Computed values

## wurtzite gallium nitride in P6_3mc
r²SCAN results
second-order elastic constant C44: 97.09 GPa
Poisson's ratio (Hill): 0.257
empirically estimated Vickers hardness: 16.96 GPa
polycrystalline P-wave velocity: 7.519 km/s
aggregate shear-wave velocity VS: 4.298 km/s
Debye temperature from elastic wave velocities: 631.1 K
experimental value: C44 105 GPa (single crystal, 300 K), Poisson's ratio 0.23 (biaxial strain, survey of literature data, x-ray lattice strain), Knoop hardness 10.8 GPa (wurtzite, 300 K), longitudinal speed of sound 7.799 km/s (single crystal, average of measured single-crystal elastic constants), transverse speed of sound 4.444 km/s (single crystal, average of measured single-crystal elastic constants), Debye temperature 600 K (298 K)

## PdIr2CoGe4 in Pm
r²SCAN results
heat of formation: -0.34 eV/atom

## Pt5IrWMo in Amm2, 1 + 1 superlattice
PBEsol results
theoretical energy gap: 0.00 eV

## TiNiSi-type CoMnGe
v2-sregTM results
theoretical energy gap: 0.00 eV

## Pd2Ni2Si in Cmmm, 1 + 1 superlattice
PBEsol results
heat of formation: -0.30 eV/atom

## ordered Mo0.5W0.5O3 in P3, 1 + 1 superlattice
PBEsol results
theoretical energy gap: 2.12 eV

## BaSrTi2O6 in Pmm2, 2 + 2 superlattice
PBEsol results
average distance d_avg from Sr to the 12 nearest atoms: 2.769 angstrom

## Na2K2PoTe in P4mm, 1 + 1 superlattice
PBEsol results
aggregate shear-wave velocity VS: 1.615 km/s
Debye temperature from elastic wave velocities: 163.1 K

## GaAlTiCd in Pmmm, 3 + 3 superlattice
r²SCAN results
theoretical energy gap: 0.00 eV

## YNi4In in F-43m
PET-OMat-S (machine-learned potential) results
bulk modulus B0: 130 GPa

## IrRh3 in I4/mmm
RPA@r²SCAN results
heat of formation: -0.01 eV/atom

## ordered Ta0.5Nb0.5Co2 in F-43m, 1 + 1 superlattice
RPA@PBEsol results
remark: doubtful: it includes the strain energy of another functional's geometry
heat of formation: -0.12 eV/atom